Compound & Symmetry & System & Functional & Remark & Result & expt. \\
\hline
Br$_2$ClCsPb & #123 & pressurized to 0.5 GPa & HSE06 & - & calculated band gap 2.47 eV & Br2ClCsPb (alloy, Pnma) at ambient pressure: band gap = 2.59 eV \\
As$_2$Ba$_2$MnO$_9$ & #11 & - & r2SCAN & - & largest spin moment on one atom 2.850 μB & - \\
Ag$_6$Se$_5$Te & #156 & uniaxial strain ∥ [0001]: +0.75% & PBEsol & - & volume 24.9 Å³/atom & - \\
AsCa$_2$K$_2$P & #99 & - & MACE-MPA-0 (machine-learned potential) & - & shear modulus (Hill average) 10.13 GPa; Young's modulus (Hill average) 26.56 GPa; elastic constant C11 47.14 GPa; elastic constant C12 6.70 GPa; elastic constant C13 16.37 GPa; elastic constant C33 37.51 GPa & - \\
HfTaSn2S8 & - & sheet, +1.5% biaxial strain in its plane & PBEsol & - & mean distance to the nearest neighbour 2.511 Å; height between the outermost atoms 2.973 Å; shortest distance from Hf to its first shell of neighbours 2.537 Å; longest distance from Hf to its first shell of neighbours 2.578 Å & - \\
InGaPAs & P3m1 & -2.4% biaxial strain in the (0001) plane & HSE03 & - & calculated smallest direct gap 0.565 eV & - \\
C$_3$Mo$_2$Ti & #187 & - & LDA (VWN) & - & density of states within about 0.4 eV of the Fermi level 0.450 states/eV per atom & - \\
CaI$_3$K & #127 & - & r2SCAN & - & mean electron mass 0.52 m_e & - \\
CaPt5 & P6/mmm & - & PBEsol & - & volume 17.8 Å³/atom & - \\
ordered PtGe$_{0.5}$Si$_{0.5}$ & #11 & constrained to the Ni$_2$GeSi lattice & r2SCAN & - & density of states within about 0.2 eV of the Fermi level 0.191 states/eV per atom & - \\
MnTe$_2$Zn & #47 & +2.25% equibiaxial strain in (010) & LDA & - & volume 22.2 Å³/atom & - \\
BiMg & #187 & -1% equibiaxial strain in (0001) & LDA & - & density of states within about 0.2 eV of the Fermi level 0.506 states/eV per atom; mean Fermi velocity 10.53 10⁵ m/s; energy relative to the unstrained cell 0.716 meV/atom; mean in-plane stress, positive in tension -0.456 GPa & - \\
SnSiO4 & P21 & +3.6% shear strain between [100] and [010] & PBEsol & - & mean distance to the nearest neighbour 1.745 Å; shortest distance from Sn to its first shell of neighbours 1.937 Å; longest distance from Sn to its first shell of neighbours 2.183 Å & - \\
InAlPAs & P3m1 & -1.6% biaxial strain in the (0001) plane & PET-OMAD-S (machine-learned potential) & without LO-TO splitting & top optical phonon 396 cm-1 & - \\
HfSSe$_3$Sn & #156 & - & PET-MAD-S 1.6+D3(BJ) (machine-learned potential) & without LO-TO splitting & top optical phonon 295 cm-1 & - \\
D023 HfAl3 & I4/mmm & at 5 GPa & LAK & - & density of states within about 0.2 eV of the Fermi level 0.262 states/eV per atom & - \\
C$_2$SiTa & #186 & +4.5% [1$\bar{1}$00] uniaxial strain, lateral dimensions fixed & MACE-MPA-0 (machine-learned potential) & - & energy relative to the unstrained cell 19.84 meV/atom; uniaxial stress, positive in tension 11.14 GPa & - \\
CoNiCu2 & P4mm & - & MACE-MPA-0 (machine-learned potential) & - & lowest optical phonon at the zone centre (negative if imaginary) 124.9 cm⁻¹ & - \\
MnOSZn & #156 & - & LDA+U & - & net moment 1.25 μB/atom & - \\
Ba$_2$Hf$_3$O$_9$Sr & #164 & - & PBEsol & - & calculated smallest direct gap 3.728 eV & - \\
ordered InTe0.5Se0.25S0.25 & #156 & (0001)-plane biaxial strain: -1.5% & PET-MAD-S 1.6+D3(BJ) (machine-learned potential) & - & volume 30.8 Å³/atom & - \\
ScGaN2O8 & P-4 & - & MACE-MPA-0 (machine-learned potential) & - & energy of formation -1.04 eV/atom & - \\
FeMnNi$_3$Pd$_3$ & #115 & uniaxial strain ∥ [110]: +1% & SevenNet-0 (machine-learned potential) & - & energy relative to the unstrained cell 0.544 meV/atom; uniaxial stress, positive in tension 1.310 GPa & - \\
CuSn & #191 & +1.2% equibiaxial strain in (0001) & PBEsol & - & volume 18.9 Å³/atom & unstrained CuSn (P63/mmc): volume = 19.33 Å³/atom (diffraction) \\